DFT results

We ran HSE on AgCu [P4/mmm] (+2% [100] uniaxial strain, lateral dimensions fixed) (remark: doubtful) and found that its mean Fermi velocity is 15.20 10⁵ m/s.
We ran GGA-PBEsol on Ti3Fe2Pd [P4/mmm] (biaxially strained by +2% in the (001) plane) and found that its density of states within about 0.2 eV of the Fermi level is 0.835 states/eV per atom, its energy relative to the unstrained cell is 8.389 meV/atom and its mean in-plane stress, positive in tension is 4.342 GPa.
We ran mBJ on HfV2WO10 [P4] (remark: doubtful) and found that its mean electron mass is 1.38 electron masses.
When Mo4CrMn3 [P4/mmm] (biaxially strained by +3% in the (001) plane) is calculated with r²SCAN (remark: doubtful), the net moment is 0.6 μB per atom.
When Ag2PbSnO4 [P-6m2] is calculated with HSE, the theoretical smallest direct gap is 1.180 eV.
We ran r²SCAN on Nb3HfO8 [Pmmm] (uniaxial strain ∥ [100]: -1%) and found that its volume is 12 Å³ per atom.
When Au3Sn4 [C2/m] is calculated with r²SCAN, the volume is 24 Å³ per atom.
When Ni3Sn [Fm-3m] (at 8 GPa) is calculated with MACE-MPA-0 (machine-learned potential), the volume is 12 Å³ per atom. As measured, Ni3Sn (Fm-3m) at ambient pressure has a volume of 13.37 Å³/atom (diffraction).